First-principles data

DFT-HSE06 gives monoclinic Ca2NSbZn (space group No. 11) a unit-cell edge length a of 6.953 Å, a lattice parameter b of 4.026 Å, a lattice constant c of 8.289 Å, a density ρ of 4.233 g/cc, an average nearest-neighbor distance of 2.250 Å and a β (conventional cell) of 108.0 deg. DFT (LDA) predicts that CsHgBiF6 (space group P312) (remark: doubtful) has an electron effective mass of 4.84 m0. rVV10 gives trigonal Hf3S4Te2 (space group No. 156) a D(E) averaged from about 0.4 eV below to about 0.4 eV above EF of 0.240 states/eV per atom. DFT-PBEsol gives hexagonal Hg3Y (space group No. 194) a D(E) averaged from about 0.2 eV below to about 0.2 eV above EF of 0.469 states/eV per atom. DFT (LDA) predicts that C substituting for S (site 4 of 5) in 15R-ZnS (space group R3m) (20% C) has a net spin magnetisation per cell of 0.000 μ_B and a maximum spin magnetic moment on a single atom of 0.000 μ_B. DFT-PBEsol predicts that monoclinic In2MnNiO6 (space group No. 14) has a maximum spin magnetic moment on a single atom of 2.668 μ_B. As measured, it has an ordered moment of 3 μB (for Mn, 1.5 K, neutron powder diffraction). N12 predicts that MgPbS2 (space group R-3m) has an electron effective mass of 0.32 m0. HSE12 predicts that an isolated sheet of monoclinic ordered Hf0.5Zr0.5S1.75Se0.25 (space group No. 8) (1 layer) (remark: doubtful: the k-mesh, or the interpolation on it, may be too coarse) has a VBM depth below vacuum of 7.02 eV. DFT-PBEsol gives neutral Mg on the Sc site (8-fold site) in tetragonal Mg5Sc3 (space group No. 139) (32-atom cell) a D(E) averaged from about 0.4 eV below to about 0.4 eV above EF of 0.894 states/eV per atom. vdW-DF2 predicts that HfTiS2Se2 (space group P2/m) has a compression modulus of 31 GPa. DFT-HSE06 gives a neutral V vacancy in Ti3V2C5 (space group C2/m) (30-atom cell, from the pure elements) (remark: doubtful: it includes the strain energy of another functional's geometry) an energy of formation of 7.10 eV. MACE-MPA-0 (machine-learned potential) gives Mg2Y2Ag3Au (space group I4mm) a compression modulus of 56 GPa. DFT-HSE06 gives monoclinic Hf2N5VZr2 (space group No. 12) a D(E) averaged from about 0.2 eV below to about 0.2 eV above EF of 0.295 states/eV per atom, a spin polarization P close to the Fermi level of 15.96 % and a maximum spin magnetic moment on a single atom of 1.973 μ_B. SG4 predicts that orthorhombic AuIn8Y2 (space group No. 65) has a D(E) averaged from about 0.4 eV below to about 0.4 eV above EF of 0.412 states/eV per atom. DFT-r2SCAN gives a neutral V-on-Zr antisite (4-fold site) in Zr2VS4Te2 (space group Cm) (27-atom cell, from the pure elements) (remark: doubtful: it includes the strain energy of another functional's geometry) an energy of formation of 2.12 eV. DFT-HSE06 gives tetragonal Ca3CuN2O (space group No. 123) a D(E) averaged from about 0.4 eV below to about 0.4 eV above EF of 0.366 states/eV per atom. DD-r²SCANH predicts that substitutional Zn on the Cu site in tetragonal AlCl4Cu (space group No. 82) (12.5% Zn) (remark: doubtful) has a calculated largest energy gap near the Fermi level of 3.430 eV. In the lab, undoped AlCl4Cu (P-42c) shows an optical gap of 4.39 eV (powder, diffuse reflectance). DFT-PBEsol gives substitutional Pb on the Al site in monoclinic ordered In0.75Al0.25P0.25As0.75 (space group No. 6) (1 in 4) (remark: doubtful) a substitution energy E_sub of 1.48 eV. DFT-r2SCAN predicts that monoclinic As2BiPd12Sn (space group No. 10) (remark: doubtful: it includes the strain energy of another functional's geometry) has a ΔHf of -0.26 eV per atom. PBEsol+SOC predicts that Fe3Co2Pd (space group P4/mmm) has a magnetic moment of 1.99 Bohr magnetons per atom. DFT-r2SCAN predicts that neutral B on the S site (site 3 of 6) in triclinic Ag9BS6 (space group No. 1) (32-atom cell) has an average outward displacement of the defect's nearest neighbors of -0.242 Å and a largest host-atom relaxation distance of 0.797 Å. DFT-HSE06 predicts that the (110) surface of Zn3Al (space group P4/mmm) (7.8 Å film) (remark: doubtful: it includes the strain energy of another functional's geometry) has an E_surf of 0.91 J m-2. WC gives the (110) tetragonal Ni5Ti3 surface (space group No. 123) (10.8 Å film) a work function φ of 3.89 eV. DFT-PBEsol gives Ir2Rh2Zn2AlIn (space group P-42m) a ΔHf of -0.45 eV per atom.